Calculated properties

Task: estimate the rev-vdW-DF2 result for hafnium zirconium niobium nitride (HfZrNbN₃) in Imm2 (+0.8% isotropic strain within the (001) plane).
Answer: average DOS within approximately ±0.2 eV of the Fermi level 0.318 states/eV per atom, E_strained − E_unstrained 2.228 meV per atom and ⟨σ∥⟩ (tension positive) 3.843 GPa

Q: What does DFT-LDA give for ordered ZrSe₁.₅Te₀.₅ in P3̄m1?
A: The formation energy from the elements is -1.3 eV/atom.

Q: What does GFN1-xTB (tight binding) give for ordered Mo₀.₅W₀.₅S₂ in P6̄m2 (+1.6% (0001) biaxial strain, out-of-plane dimension fixed) (remark: doubtful: it relaxed to a cell whose proportions differ from the given one's by over 8%)?
A: The effective mass of electrons is 0.80 m₀.

Task: estimate the MS2 result for TeMoO₆ in P4/mmm (pressurized to 3 GPa) (remark: doubtful: the average over energy may be far from the value at the Fermi level itself, and can even change the other way).
Answer: average DOS within approximately ±0.2 eV of the Fermi level 0.054 states/eV per atom

Task: estimate the PBE+D3(BJ) result for ScTaSe₂Te₂ in P3m1 (+2% uniaxial strain parallel to [112̄0]).
Answer: E_strained − E_unstrained 1.560 meV per atom and uniaxial stress σ (positive in tension) 1.028 GPa

Task: estimate the GGA-PBE result for bcc iron in Im3̄m (pressurized to 8 GPa).
Answer: average DOS within approximately ±0.2 eV of the Fermi level 0.928 states/eV per atom, average vF 4.050 10⁵ m/s, spin polarisation near the Fermi level 47.87 %, largest local spin magnetic moment μ_spin 2.241 μ_B, Drude plasma energy ħω_p averaged over directions 6.797 eV and direction-averaged resistivity scaling figure of merit (ρ0λ) 5.351 10⁻¹⁶ Ω m²
In the lab, Fe (Im-3m) at ambient pressure shows a plasma energy of 3.94 eV (from infrared Drude fit, optical). In the lab, Fe (α, Im-3m) at ambient pressure shows an ordered moment of 2.175 μB (for Fe, 300 K, spin moment).

Task: estimate the GFN1-xTB (tight binding) result for rhombohedral Bi2Se3 in R-3m (-0.8% biaxial strain in the (0001) plane) (remark: without LO-TO splitting).
Answer: maximum zone-center phonon frequency (no LO-TO splitting) 211 cm-1
Experiment gives unstrained Bi2Se3 (R-3m) a highest zone-centre phonon of 180 cm⁻¹ (bulk A1g(2) mode, cooled in He-flow cryostat, Raman scattering).

Task: estimate the GGA-PBEsol result for indium gallium aluminum phosphide (InGa₂AlP₄) in P4̄m2 (+1.5% uniaxial strain parallel to [001]) (remark: without LO-TO splitting).
Answer: maximum zone-center phonon frequency (no LO-TO splitting) 438 cm-1

Q: What does GGA-PBEsol give for Fe₅Co₄Ni intermetallic in P4/mmm (+1% (001) biaxial strain, out-of-plane dimension fixed)?
A: The average DOS within approximately ±0.2 eV of the Fermi level is 0.938 states/eV per atom, the spin polarisation near the Fermi level is -69.82 %, the largest local spin magnetic moment μ_spin is 2.741 μ_B and the ⟨σ∥⟩ (tension positive) is 4.421 GPa.

Q: What does HSE06 hybrid DFT give for bracewellite (HCrO₂)?
A: The largest local spin magnetic moment μ_spin is 2.480 μ_B.

Task: estimate the GGA-PBEsol result for CoCu2Al in R3m.
Answer: theoretical band gap 0.0 eV

Q: What does PW91 give for lithium tantalum niobium oxide (Li₂TaNbO₆) in R3̄?
A: The theoretical lowest direct band-gap energy E_dir is 2.967 eV.

Q: What does MACE-MPA-0 (machine-learned potential) give for 39R-SiC in R3m (+3% biaxial strain in the (11-20) plane)?
A: The E_strained − E_unstrained is 29.39 meV per atom and the ⟨σ∥⟩ (tension positive) is 14.30 GPa.

Task: estimate the PET-OMat-S (machine-learned potential) result for gallium aluminum nitride (Ga₅AlN₆) in Pm.
Answer: volume 12 A^3/atom

Q: What does GGA-PBE give for tetragonal perovskite barium titanate?
A: The lattice constant a is 3.991 angstrom, the lattice parameter c is 4.219 angstrom, the theoretical density is 5.762 g/cm^3, the mean nearest-neighbour (NN) spacing is 2.090 angstrom, the d_min(Ba–first shell) is 2.813 angstrom and the longest Ba–X distance (X = first-shell neighbor) is 2.997 angstrom.
As measured, BaTiO3 (P4mm) has a = 3.99 Å and a density of 6.04 g/cm³.

Task: estimate the GGA-PBEsol result for titanium sulfide (Ti₅S₈) in C2/m (+2.4% (001) biaxial strain, out-of-plane dimension fixed).
Answer: theoretical band gap 0.0 eV

Task: estimate the rev-vdW-DF2 result for Ge₂NI in Pmn2₁.
Answer: volume 22 A^3/atom

Q: What does PET-MAD-S 1.6 (machine-learned potential) give for scandium gallium nitride (Sc₂GaN₃) in I4/mmm (remark: without LO-TO splitting)?
A: The maximum zone-center phonon frequency (no LO-TO splitting) is 659 cm-1.

Q: What does GGA-PBEsol give for hafnium titanium carbide (Hf₂TiC₃) in I4/mmm (remark: without LO-TO splitting)?
A: The maximum zone-center phonon frequency (no LO-TO splitting) is 703 cm-1.

Task: estimate the DFT-LDA result for GaTaO4 in P3121 (remark: doubtful).
Answer: hole conductivity effective mass (directional harmonic mean) 5.049 m₀

Task: estimate the GGA-PBEsol result for CaAlMn₂Bi₄ intermetallic in Pmm2.
Answer: theoretical density 8.518 g/cm^3, mean nearest-neighbour (NN) spacing 2.883 angstrom, lattice constant a 4.411 angstrom, lattice constant b 4.411 angstrom and lattice parameter c 10.15 angstrom

Q: What does RPBE give for TiIr₂Al intermetallic in P4/mmm?
A: The lowest zone-centre optic mode frequency (negative when imaginary) is 88.38 cm-1.

Q: What does GGA-PBEsol give for strontium oxide (SrO) in P6₃/mmc?
A: The static k value is 14.
Measurements on SrO (Fm-3m) find a static permittivity of 13.3 (273 K, dielectric measurement at 2 MHz).

Task: estimate the GGA-PBEsol result for vacancy-ordered double perovskite cesium hexachlorotitanate.
Answer: volume 29 A^3/atom
When it is measured, the volume is 29.64 Å³/atom (diffraction).

Task: estimate the revPBE result for indium gallium aluminum nitride (In₄GaAlN₆) in Cm (+1% uniaxial strain parallel to [001]).
Answer: E_strained − E_unstrained 0.739 meV per atom and uniaxial stress σ (positive in tension) 1.602 GPa

Task: estimate the GGA-PBE result for CuAu-ordered Ga₀.₅In₀.₅P.
Answer: volume 24 A^3/atom

Q: What does GGA-PBEsol give for Zr₃GeO₈ in Amm2?
A: The volume is 11 A^3/atom.
As measured, Zr3GeO8 (I-42m) has a volume of 10.91 Å³/atom (diffraction).

Q: What does GGA-PBEsol give for α-CsCl in Pm-3m?
A: The average electronic part of the relative permittivity is 2.984, the direction-averaged n(0) is 1.728 and the birefringence Δn (ne − no) is 0.000.
When it is measured, the electronic permittivity is 2.6 and the refractive index is 1.6418 (cubic, at 589 nm, 298 K).

Q: What does PET-OMat-S (machine-learned potential) give for MnFeRuNi₅ intermetallic in Pmm2?
A: The bulk modulus is 171 GPa.

Q: What does PET-OMat-S (machine-learned potential) give for cadmium lead selenide (Cd₃PbSe₄) in Amm2?
A: The formation energy from the elements is -0.5 eV/atom.

Q: What does RPBE give for tantalum niobium vanadium nitride (Ta₃Nb₂VN₆) in P6̄ (+1% uniaxial strain parallel to [0001])?
A: The theoretical band gap is 0.0 eV.

Task: estimate the PET-OMAD-S (machine-learned potential) result for Au2Pb in Fd-3m (-1.6% biaxial strain in the (001) plane).
Answer: E_strained − E_unstrained 1.432 meV per atom and ⟨σ∥⟩ (tension positive) -0.808 GPa